DFT results

Crystal  Symmetry  Case  Method  Remark  Result  expt.
trigonal Zn2Au2Ba3As4  P-3m1, No. 164  -  DFT (PBEsol)  -  bulk modulus 58 GPa  -
Au6MgAl  Fm-3m  -  HISS+SOC  -  volume 16.8 Å³ per atom  -
trigonal Al2InNAs2  P3m1, No. 156  -1% (0001) biaxial strain  rMS-RPBEl  -  volume 20.4 Å³ per atom  -
orthorhombic Cd3BeSe2Te2  Fmm2, No. 42  -  DFT (PBEsol)  -  formation energy -0.47 eV per atom  -
orthorhombic Na3SbS2Se2  Fmm2, No. 42  -  HSE12s  -  computed band gap 2.48 eV  -
C2HgN2  I-42d  at 0.5 GPa  HSE06+D3(BJ)  without LO-TO splitting  highest zone-center phonon frequency 2322 cm⁻¹  C2HgN2 (I-42d) at ambient pressure: highest zone-centre phonon 2194 cm⁻¹ (infrared spectroscopy)
Sn3GeS2Se6  P3m1  +1.6% biaxial strain in the (0001) plane, other dimensions held  DFT-LDA  -  energy relative to the unstrained cell 5.649 meV/atom; mean in-plane stress, positive in tension 2.342 GPa  -
cesium sodium iron chloride double perovskite  -  +1.5% shear deformation between [001] and [110]  MACE-MPA-0 (machine-learned potential)  -  lowest optical phonon at the zone centre (negative if imaginary) 31.13 cm⁻¹  -
AuCu4  I4/m  -  DFT (PBEsol)  -  bulk modulus 170 GPa  -
trigonal Mo2InCsO8  P-3m1, No. 164  -  SevenNet-0 (machine-learned potential)  without LO-TO splitting  highest zone-center phonon frequency 918 cm⁻¹  -
orthorhombic VLi3Se2Te2  Cmm2, No. 35  using the Li3NbSe2Te2 cell parameters  HSE06 hybrid DFT  -  mean distance to the nearest neighbour 2.442 Å; mean distance from the V site to its 4 nearest neighbours 2.381 Å  -
tetragonal InGe2NbO8  I-4m2, No. 119  -  DFT-LDA  -  volume 11.4 Å³ per atom  -